r2SCAN run on ErTl2 (space group Cmmm) finished: heat of formation = -0.33 eV/atom
r2SCAN+rVV10 run on La3BiO2 (space group C2/m) finished: heat of formation = -2.42 eV/atom
r2SCAN+U run on cubic perovskite barium manganite finished: heat of formation = -2.39 eV/atom
r2SCAN run on Zr2Ru5Si3 (space group Cmc21) finished: density = 8.65 g cm⁻³, energy above the convex hull of competing phases = 50 meV per atom, cohesive energy = 6.42 eV/atom, total DOS at the Fermi energy = 0.62 per eV per atom
rev-vdW-DF2 run on TbTeI (space group Pmmn) finished: density = 6.04 g cm⁻³, energy above the convex hull of competing phases = 14 meV per atom
r2SCAN run on TaBe2 (space group Fd-3m) finished: net magnetic moment μ = 0.00 μ_B/atom
r2SCAN run on DyNb2Ga4(101) surface (space group I4/mmm) finished: specific surface energy = 1.61 J m⁻²
r2SCAN+rVV10 run on CdIn2S4 (space group Fd-3m) finished: density = 4.86 g cm⁻³, energy above the convex hull of competing phases = -43 meV per atom, cohesive energy = 3.52 eV/atom; vs expt.: density = 4.934 g/cm³ (spinel, X-ray density)
r2SCAN+rVV10 run on Y5Si3 (space group P63/mcm) finished: mean atomic volume = 24.6 Å³/atom
r2SCAN+rVV10 run on Cu3InO6 (space group R-3m) finished: shear modulus G = 23 GPa, E = 61 GPa
r2SCAN run on Ca3Au2In3 (space group P-62m) finished: net magnetic moment μ = 0.00 μ_B/atom
r2SCAN+U run on Ag2CuCoO4 (space group P2/m) finished: heat of formation = -0.76 eV/atom
r2SCAN+rVV10 run on ScMo (space group P4/nmm) finished: heat of formation = 0.03 eV/atom
r2SCAN run on hcp ruthenium metal finished: calculated energy band gap = 0.00 eV; vs expt.: band gap = 0 eV (a metal, no gap)
r2SCAN run on Hf4AlSi (space group P4/mcc) finished: weighted surface energy of the Wulff shape = 2.13 J m⁻², Wulff shape flatness = 1.034, elongation of the Wulff shape = 1, sphericity of the Wulff shape = 0.97, formation energy ΔEf for a 5 nm crystallite = -0.229 eV/atom
r2SCAN run on Y2Ti3O9 (space group Pnma) finished: separation between the self-trapped electron level and the bottom of the conduction band = 0.50 eV, stabilization energy due to electron self-trapping = 0.07 eV
HSE06, as a correction to r2SCAN+rVV10 run on 2H-AgCoO2 (space group P63/mmc), (10-10) surface, against: water finished: HSE06-calculated ionization energy (IE) = 6.45 eV, electron affinity (EA) from the HSE06 hybrid functional = 3.69 eV
r2SCAN+U run on Sr15ZnCo8Nb8O48(011) surface (space group P1), without spin polarization finished: specific surface energy = 1.31 J m⁻²
r2SCAN run on PZT 40/60 (Pb5Zr2Ti3O15) (space group Pmm2) finished: separation between the self-trapped electron level and the bottom of the conduction band = 0.76 eV, stabilization energy due to electron self-trapping = 0.25 eV, electron self-trapping energy at a metal or metalloid site = 0.25 eV
HSE06 run on LiZn2GaS4 (space group I-42m) finished: calculated energy band gap = 3.80 eV
r2SCAN run on Ca6PtAg5(010) surface (space group Cmmm) finished: specific surface energy = 0.65 J m⁻²
r2SCAN run on Zr5Ge3B (space group P63/mcm) finished: density = 7.01 g cm⁻³, cohesive energy = 6.05 eV/atom, total DOS at the Fermi energy = 0.545 per eV per atom
r2SCAN+rVV10 run on gamma′-trinickel aluminide finished: mean atomic volume = 10.9 Å³/atom
r2SCAN+rVV10 run on elpasolite CLLC (space group Fm-3m) finished: heat of formation = -2.53 eV/atom